crystal, symmetry, case, theory, remark, cell volume per atom [A^3/atom], measured
trigonal CdCu3S2Se2, P3m1, at 8 GPa, PBE, -, 19.0, -
GaBAsP, R3m, -0.75% uniaxial strain along [1-100], LDA, -, 16.4, -
tetragonal CsErSe4, P4/nbm, -1.6% [001] uniaxial strain, PBEsol, not the ground state, 27.9, -
tetragonal In2AlP2Sb, I-4m2, -, PBE, -, 27.2, -
CuPt-ordered InGaP2, R3m, at 1 GPa, PBEsol, -, 22.4, -
rhombohedral HgZnSSe, R3m, -, LDA, -, 23.2, -
D03 Ni3Sn, -, -, PET-MAD-S 1.6 (machine-learned potential), -, 12.6, volume 13.37 Å³/atom (diffraction)
3C-gallium phosphide, -, biaxially strained by +1.2% in the (001) plane, PBE, -, 21.1, unstrained GaP (F-43m): volume 20.24 Å³/atom (diffraction)
tetragonal Gd2Pd2Pb, P4/mbm, -, PBEsol, -, 22.2, volume 22.54 Å³/atom (diffraction)
Ga5AlN6, P3m1, -1.2% biaxial strain in the (0001) plane, PBE, -, 11.5, -
orthorhombic Cu2In, Amm2, -, PBE, -, 15.9, -
monoclinic SnSi5Ge6, Pm, +1.6% [100] uniaxial strain, GFN1-xTB (tight binding), -, 24.0, -
cubic BaSrHfPbO6, F-43m, -, SevenNet-l3i5 (machine-learned potential), -, 15.3, -
hexagonal Cu2TeSe, P-6m2, -, PBEsol, -, 21.9, -
α-bismuth, -, -, r²SCAN, -, 36.6, volume 35.39 Å³/atom (diffraction)
trigonal Hg2SSe, P3m1, -, PET-OMat-S (machine-learned potential), -, 28.9, -